Simulation summary

We ran DFT-r2SCAN on AgAsTe₂Y₂ in I-4m2 (on the lattice of AgIn2AsTe2) (remark: without LO-TO splitting) and found that its top optical phonon is 236 cm⁻¹. Experimentally, unstrained V (Im-3m) has a volume of 13.73 Å³/atom (diffraction). When bcc vanadium metal (+0.75% uniaxial strain along [111]) is calculated with r²SCAN+rVV10, the volume is 13.2 Å³ per atom. When AlGaIn₂P₄ in Cm is calculated with r²SCAN+D4, the volume is 22.8 Å³ per atom. When Ag₂Ga₂Se₃Te in C2 is calculated with SCAN0, the calculated smallest direct gap is 2.099 eV. We ran DFT-r2SCAN on CsPbSe₃ in P-1 and found that its lowest optical phonon at the zone centre (negative if imaginary) is 26.55 cm⁻¹. We ran DD-r²SCANH on beryllium peroxide (BeO₂) in Pa-3 and found that its calculated band gap is 7.82 eV. We ran TM on AlCu₂W in P4/mmm and found that its calculated band gap is 0.00 eV. When GaLaPd in P-6m2 is calculated with DFT-r2SCAN, the resistivity times mean free path, ρλ (in the basal plane) is 12.56 10⁻¹⁶ Ω m² and the resistivity times mean free path, ρλ (along c) is 11.62 10⁻¹⁶ Ω m². We ran SG4 on bismuth oxytelluride (Bi₂O₂Te) in I4/mmm and found that its volume is 19.7 Å³ per atom. When HfPtS₄ in P-3m1 (+2% biaxial strain in the (0001) plane) is calculated with HSE06+D3, the lowest optical phonon at the zone centre (negative if imaginary) is 22.56 cm⁻¹. When Hf₂S₂Se₄Ti in C2 is calculated with r²SCAN+rVV10, the hole mass (harmonic mean over directions) is 0.269 m_e. We ran TM on NbPt₂Zn₃ in P4/mmm and found that its density of states within about 0.2 eV of the Fermi level is 0.324 states/eV per atom. We ran PBEsol+D3(BJ) on AgCu in Amm2 (remark: doubtful: it includes the strain energy of another functional's geometry) and found that its energy of formation is 0.49 eV per atom. We ran DFT-PBEsol on Rb3WO3F3 in R3 (+4.5% shear strain between [1-100] and [11-20]) (remark: without LO-TO splitting) and found that its top optical phonon is 899 cm⁻¹. When Ca₄Co₂N₄NiPt in Fmmm is calculated with DFT-HSE06, the bulk modulus is 119 GPa. We ran TASK on Hf2AsP in R3m and found that its density of states within about 0.2 eV of the Fermi level is 0.110 states/eV per atom.